Calculated properties

Li$_3$Bi intermetallic (P6$_3$/mmc) by HSE06 → computed least direct gap 1.38 eV
BLuO$_3$ (Pnma) by HSE06 → computed band gap 6.70 eV
yttrium aluminum hydride YAlH$_6$ (R-3m) by HSE06 → computed least direct gap 3.77 eV, density 3.02 g/cm³, energy above competing phases 41 meV/atom
MgPd2Zn (I4/mmm) by r2SCAN → magnetic moment 0.00 μB per atom
manganese zirconium nitride Mn$_2$ZrN$_2$ (C2/m) by r2SCAN+rVV10 → largest atomic moment 3.52 μB, magnetisation 0.00 T, size of the spin polarisation at Fermi level 0.0 %, lead of parallel spins over the best other order -226 meV per magnetic atom
Ac2Te2ClF (P4/nmm) by HSE06 → computed band gap 1.65 eV
BeBrH$_2$N (P222$_1$) by r2SCAN+rVV10 → volume 12.4 Å³ per atom
thorium iron phosphide ThFe$_2$P$_2$ (P4/nmm) by r2SCAN (remark: the magnetic order is undecided) → magnetic moment 0.51 μB per atom
cobalt oxide CoO$_2$ (I-42d) by r2SCAN+U+rVV10 → largest atomic moment 2.79 μB, magnetisation 0.00 T, lead of parallel spins over the best other order -597.1 meV per magnetic atom
barium copper zirconium selenide BaCu$_2$ZrSe$_4$ (P2/c) by r2SCAN → formation energy -1.23 eV per atom
NaMnCrBr6 (R3) by r2SCAN+U → volume 27.1 Å³ per atom
Pb2TiMoO7 (Ima2) by r2SCAN → magnetic moment 0.00 μB per atom
PbSbO2I (P4/mmm) by r2SCAN → formation energy -1.14 eV per atom
barium tantalum rhenium oxide Ba$_2$TaReO$_6$ (Fm-3m) by r2SCAN → volume 13.5 Å³ per atom
YbNi intermetallic (Pnma) by r2SCAN → formation energy -0.26 eV per atom; vs measured: formation enthalpy -56 kJ/mol, or -0.2902 eV/atom (direct reaction calorimetry)
Hf$_2$Re$_3$Os intermetallic (Ama2) by r2SCAN → density 18.05 g/cm³, energy above competing phases 62 meV/atom, cohesive energy 7.68 eV/atom, states at Fermi level 0.75 per eV per atom
KMnF4 (C2/m) by a learned potential, which relaxed it where DFT didn't → volume, as a learned potential alone relaxes it 14.68 Å³ per atom, formation energy, as a learned potential alone relaxes it -2.860 eV per atom, energy above rivals, as a learned potential alone relaxes it 74 meV per atom
Sc2CCl2 (R-3m) by r2SCAN → density 3.07 g/cm³, energy above competing phases -61 meV/atom, cohesive energy 5.48 eV/atom
Al3SbSe4 (C2/m) by r2SCAN+rVV10 → volume 27.9 Å³ per atom
platinum rhodium oxide PtRh$_2$O$_4$ (P2/m) by r2SCAN+rVV10 → formation energy -0.76 eV per atom
zinc nickel oxide ZnNi$_2$O$_4$ (I4$_1$/amd) by r2SCAN → formation energy -1.27 eV per atom
manganese aluminum silicide MnAlSi (I4mm) by PBE → volume 12.2 Å³ per atom
NaSe (Amm2) by HSE06 → computed band gap 0.83 eV
CK$_4$O$_3$Te$_2$ (P-6m2) by r2SCAN → formation energy -1.54 eV per atom